Calculated properties

| formula | symmetry | case | expt. | method | result |
|---|---|---|---|---|---|
| YOF | I-4m2 | - | YOF (R-3m): band gap 7.2 eV (powder) | QSGW with the vertex | band gap by QSGW with the vertex 6.96 eV; least direct gap by QSGW with the vertex 7.34 eV |
| Rb₂MgSiS₄ | C2 | - | - | r²SCAN+rVV10 | magnetic moment 0.0 μB per atom |
| Na2TiSe3 | C2/m | - | - | HSE06+D3 | volume 21 Å³ per atom |
| berlinite (AlPO4) | P3121 | - | volume 12.89 Å³/atom (diffraction) | DFT-r2SCAN | volume 13 Å³ per atom |
| calcium fluoroberyllate (CaBeF₄) | I4₁/a | - | - | DFT-PBEsol | rise of pressure for each kelvin at fixed volume and 300 K by PBEsol 4.13 MPa/K |
| CsRbLu₂O₄ | Pnma | - | - | a calculation of Eu²⁺'s light (r²SCAN+U ΔSCF and a learned potential's force constants) | width of Eu²⁺'s emission band at 300 K 408 meV |
| TiTc₂Ga | Fm3̄m | - | - | DFT-r2SCAN | density 9.06 g/cm³; energy above competing phases 189 meV/atom; cohesive energy 5.32 eV/atom; states at Fermi level 1.12 per eV per atom |
| IrTaO₄ | Imma | - | - | DFT-r2SCAN | density 10.91 g/cm³; energy above competing phases 129 meV/atom; cohesive energy 6.44 eV/atom |
| SrTa2O3(BO3)2 | R32 | - | - | DFT-r2SCAN | magnetic moment 0.0 μB per atom |
| BeGeF4 | P21/m | - | - | DFT-r2SCAN | electronic permittivity 2.42 |
| BaXeF₈ | P1 | - | - | DFT-r2SCAN | magnetic moment 0.0 μB per atom |
| strontium orthotitanate (Sr₂TiO₄) | P2₁/c | (100) facet | - | DFT-r2SCAN | surface energy 0.8 J/m² |
| RbNaSe | Pnma | - | - | r²SCAN+rVV10 | volume 29 Å³ per atom |
| LiBe₃O₃F | R3̄m | - | - | DFT-r2SCAN | density 2.95 g/cm³; energy above competing phases 48 meV/atom; cohesive energy 5.78 eV/atom |
| BiCdO₂Br | I4mm | - | - | DFT-HSE06 | calculated least direct gap 2.91 eV |
| TlFeO₂ | Ima2 | double counting: following, kelvin: 600 | - | PBEsol+DMFT at 600 K, paramagnetic | paramagnet's gap by DMFT 2.9 eV; paramagnet's largest lasting local moment along one axis by DMFT 4.6 μB; largest instantaneous local moment along one axis by DMFT 4.68 μB |